First-principles data

Compound; Symmetry; System; Functional; Remark; Result; observed
AgCuS; Cmcm, No. 63; uniaxial strain ε = +2.4% along [100]; WC; -; calculated minimum direct band gap 0.511 eV; unstrained AgCuS (room-temperature orthorhombic (beta), Cmc21): band gap = 0.9 eV (optical diffuse reflectance)
YTaO4; P21; -; PBEsol; -; compression modulus 166 GPa; -
phenacite-type Ge3N4; -; ε_biax = +1.5% in the (0001) plane; PBEsol; -; volume per atom 13 Å³/atom; -
BiGaS2Te; Imm2, No. 44; -; r2SCAN; -; calculated band gap E_g 1.2 eV; -
TaS2; -; free-standing 2D crystal, using the TaSe2 cell parameters; PBE; -; "average nearest-neighbor distance ⟨d_NN⟩ 2.505 angstrom; thickness d from the bottommost to the topmost atom 2.953 angstrom; S-site bond length averaged over the 3 nearest neighbours 2.505 angstrom"; -
wurtzite InP; P63mc; -2% biaxial strain in the (0001) plane; PBEsol; -; lattice strain Δd/d_0 of the (0001) planes 1.171 %; -
KNi2Se2; I4/mmm, No. 139; ε_biax = -1% in the (001) plane; PET-MAD-S 1.6 (machine-learned potential); -; volume per atom 20 Å³/atom; unstrained KNi2Se2 (I4/mmm): volume = 20.49 Å³/atom (diffraction)
MnV2O6; C2/m, No. 12; -; PBE+U; -; largest local magnetic moment (spin contribution) 4.417 Bohr magnetons; -
Cu2NiSe3; P-6m2, No. 187; -; rVV10; -; "near-Fermi-level density of states (DOS, window half-width ≈ 0.4 eV) 0.667 states/eV per atom; spin polarisation near the Fermi level -13.92 %; largest local magnetic moment (spin contribution) 0.384 Bohr magnetons"; -
BaHgGeSe4; Ama2, No. 40; +1.8% shear, axes [001] and [010]; HSE06@PBE; -; calculated minimum direct band gap 2.219 eV; unstrained BaHgGeSe4 (orthorhombic, Ama2): band gap = 2.49 eV
KLiAgI3; Pmm2; -; PW91; -; calculated minimum direct band gap 2.587 eV; -
ordered Si0.5Ge0.5; Pmma, No. 51; ε_biax = -2% in the (010) plane; GFN1-xTB (tight binding); -; volume per atom 23 Å³/atom; -
FeCo3Ni3Ge; P4mm, No. 99; -; PET-OMat-S (machine-learned potential); -; elastic constant C44 116.1 GPa; -
Mo4SSe7; Cm; at 2 GPa; vdW-DF; -; volume per atom 22 Å³/atom; -
Au6CTe; P-6m2, No. 187; -; PET-OMat-S (machine-learned potential); -; lowest zone-centre optic mode frequency (negative when imaginary) -295.0 cm^-1; -
Ti2HfMoC4; C2/m; -; rSCAN; doubtful: it includes the strain energy of another functional's geometry; E_f -0.8 eV per atom; -